Simulation summary

1. trigonal HfTi$_{2}$S$_{6}$ [P$\bar{3}$1m]: r2SCAN+rVV10, at 300 K with vibrations phonon-corrected volume V at room temperature from the r2SCAN meta-GGA 20.69 Å³ per atom
2. CoNiB [P4/mbm]: r2SCAN, at 300 K with vibrations phonon-corrected volume V at room temperature from the r2SCAN meta-GGA 8.69 Å³ per atom
3. rhombohedral Mg$_{2}$Hf$_{3}$Ta$_{2}$N$_{8}$H$_{2}$ [R$\bar{3}$m]: r2SCAN+rVV10, at 300 K with vibrations phonon-corrected volume V at room temperature from the r2SCAN meta-GGA 10.48 Å³ per atom
4. monoclinic Ti$_{4}$NbAl [P2$_{1}$/m]: r2SCAN, at 300 K with vibrations phonon-corrected volume V at room temperature from the r2SCAN meta-GGA 17.21 Å³ per atom
5. rock-salt ThC [Fm-3m]: r2SCAN, at 300 K with vibrations phonon-corrected volume V at room temperature from the r2SCAN meta-GGA 19.48 Å³ per atom
6. YScAl2O6 [Pmn21]: r2SCAN, at 300 K with vibrations phonon-corrected volume V at room temperature from the r2SCAN meta-GGA 9.88 Å³ per atom
7. aragonite-type SrCO$_{3}$: r2SCAN, at 300 K with vibrations phonon-corrected volume V at room temperature from the r2SCAN meta-GGA 13.19 Å³ per atom [experiment: volume = 12.95 Å³/atom (diffraction)]
8. Al2ZrO5 [Pmmn]: r2SCAN, at 300 K with vibrations phonon-corrected volume V at room temperature from the r2SCAN meta-GGA 10.79 Å³ per atom
9. orthorhombic-I HfO2 [Pbca]: r2SCAN, at 300 K with vibrations phonon-corrected volume V at room temperature from the r2SCAN meta-GGA 11.14 Å³ per atom [experiment: volume = 11.04 Å³/atom (diffraction)]